According to PBE+D3, ordered HgS₀.₂Te₀.₈ [Imm2, No. 44] (remark: doubtful: it includes the strain energy of another functional's geometry) has an energy of formation of -0.2 eV/atom. At the PW91 level, a neutral vacancy on the O sublattice (site 5 of 5) in HfWO₅ [Pm, No. 6] (periodic cell with 28 atoms) (remark: doubtful: the average over energy may be far from the value at the Fermi level itself, and can even change the other way) shows a density of states within about 0.4 eV of the Fermi level of 0.132 states/eV per atom. At the LDA level, a neutral vacancy on the As sublattice (site 1 of 3) in In₆PAs₃Sb₂ [P3m1, No. 156] (periodic cell with 36 atoms) shows a density of states within about 0.4 eV of the Fermi level of 0.466 states/eV per atom. According to MACE-MPA-0 (machine-learned potential), LaFe₂Ge₂ [I4/mmm, No. 139] has a volume of 18 Å³/atom. According to r²SCAN, HfSnGe₄Si₂O₁₆ [C2/m, No. 12] has a computed band gap of 2.9 eV. According to PBE, PdNi₃Si₄ [P2₁/m, No. 11] has a bulk modulus of 161 GPa. At the r²SCAN level, Si substituting for Ga (next to 2 Ga and 10 Pt) in Pt5Ga3 [Cmmm] (1 in 12) shows a density of states within about 0.4 eV of the Fermi level of 0.298 states/eV per atom. According to LDA, the (100) facet of In₃P₂Sb [I4̄m2, No. 119] (d_slab = 6.5 Å) (remark: doubtful: it includes the strain energy of another functional's geometry) has a surface energy of 0.7 J/m2. At the PBE level, Ta2O5 [Pmmn] shows a volume of 14 Å³/atom. As measured, Ta2O5 (Pmmm) has a volume of 12.73 Å³/atom (diffraction). At the BLYP+D3(BJ) level, the (001) facet of SrSi₂ [P4₃32, No. 212] (d_slab = 4.9 Å) shows a computed band gap of 0.0 eV. When bulk SrSi2 (P4332) is measured, the band gap is 0.04 eV (polycrystal, electrical transport). According to MACE-MPA-0 (machine-learned potential), ZnAlGaSe₄ [I4̄, No. 82] has an energy of formation of -0.8 eV/atom. According to PBE, a sheet of Ga6Te3Se2S has an energy of formation of -0.5 eV/atom.